Computed values

Crystal; Symmetry; Case; Method; Remark; Result; expt.
D0c Pt3Al (1 0 1); -; thickness t = 8.9 Å; PBEsol; -; "average nearest-neighbor distance ⟨dNN⟩ 2.660 angstrom; distance between the top and bottom atomic planes of the slab 6.652 angstrom; minimum nearest-neighbour distance 2.650 angstrom"; -
SnGeO4 (1 0 0); Cmmm; thickness t = 9.7 Å; PBE+D3; doubtful: it includes the strain energy of another functional's geometry; specific surface energy 1.32 J/m^2; -
MoVS3Te; P3m1; neutral Te-on-S antisite (site 3 of 3), 24-atom cell; revTPSS; -; "density of electronic states g(E) within roughly 0.4 eV on either side of the Fermi level 0.355 states/eV per atom; near-EF spin polarization -25.57 %; M_tot per cell 2.776 μB; largest atomic spin magnetic moment 0.826 μB"; -
ZnSc2Se4; Fd-3m; -; LDA; -; calculated E_gap 0.00 eV; band gap = 1.33 eV (powder, band-to-band photoluminescence peak)
KHg2; Imma; -; PBEsol; -; V/N 30.3 A^3/atom; volume = 30.55 Å³/atom (diffraction)
InGaAl2N4; P-42m; Pb substituting for In, 1 in 4; r2SCAN; doubtful: it includes the strain energy of another functional's geometry; ΔE_sub 3.25 eV; -
CsRbNa2H4O4; Cm; -; PBE; -; "average bond length from Rb to its 15 closest atoms 3.233 angstrom; average bond length from Cs to its 15 closest atoms 3.283 angstrom"; -
rocksalt SnC (0 0 1); -; thickness t = 9.5 Å; PBEsol; -; WF 4.21 eV; -
RhCo (10-11); R-3m; thickness t = 9.0 Å; PBEsol; -; calculated E_gap 0.00 eV; -
CdZnCl2Br2; Cm; isolated sheet, 2-layer-thick film; PET-OMAD-S+D3(BJ) (machine-learned potential); -; cleavage energy 0.32 J/m^2; -
Ti2TaAl5; P4/mmm; Ta(Ti)× center (next to 12 Al), 32-atom simulation cell, with respect to the elemental phases; PBEsol; -; defect formation energy 0.62 eV; -
Hf4CN3; Cmmm; -; WC; -; density of electronic states g(E) within roughly 0.4 eV on either side of the Fermi level 0.265 states/eV per atom; -
PbSbAsO6 (11-20); P312; thickness t = 7.8 Å; r2SCAN; -; E_vac − E_CBM 4.66 eV; -
Co5Pd; Cm; -; r2SCAN; -; "density of electronic states g(E) within roughly 0.4 eV on either side of the Fermi level 0.805 states/eV per atom; near-EF spin polarization -66.92 %; largest atomic spin magnetic moment 1.971 μB"; -
VSiC2; R3m; Fe(V) center, on 1 of 7 sublattice sites; PBEsol; -; ΔE_sub 1.02 eV; -
GeSb2Se2Te2; R3m; Zn(Sb) center (site 2 of 2), on 1 of 8 sublattice sites; SevenNet-0 (machine-learned potential); doubtful: it includes the strain energy of another functional's geometry; ΔE_sub -0.42 eV; -